Calculations on Ga1 N2 O1 P1 [No. 8] with WC (remark: doubtful: it includes the strain energy of another functional's geometry) yield an enthalpy of formation of -0.81 eV/atom.
With PET-OMat-S (machine-learned potential), we obtain for Er1 Ni4 Sb4 Y3 [No. 215] a bulk elastic modulus of 92 GPa.
Calculations on the (010) surface of SiSn [Amm2] (16.9 Å film, hydrogen-capped) with LDA yield a calculated bandgap energy of 0.72 eV.
Calculations on a neutral S vacancy in Mg1 S4 Sc2 [No. 227] (28-site supercell, all Δμ = 0 relative to the elemental phases) with PET-MAD-S 1.6+D3(BJ) (machine-learned potential) yield a formation energy of 4.95 eV.
Calculations on a neutral C vacancy in C1 Re2 [No. 194] (24-atom supercell, C-rich conditions) with PET-OMAD-S (machine-learned potential) yield a formation energy of 1.66 eV.
With WC, we obtain for a (10-10) slab of moncheite (PtTe2) (7.0 Å thick layer) a vacuum work function of 4.96 eV. When PtTe2 (1T, P-3m1) is measured, the work function is 4.65 eV (single crystal, (001) face, ultraviolet photoelectron spectroscopy).
Calculations on a S-for-N substitution in C1 N1 Nb2 [No. 44] (site fraction 1/8) with r²SCAN yield a ΔE_sub of 0.93 eV.
With GGA-PBEsol, we obtain for an Al4 As5 Ga1(100) slab [No. 44] (6.0 Å thick layer) a surface energy γ of 0.84 J/m2.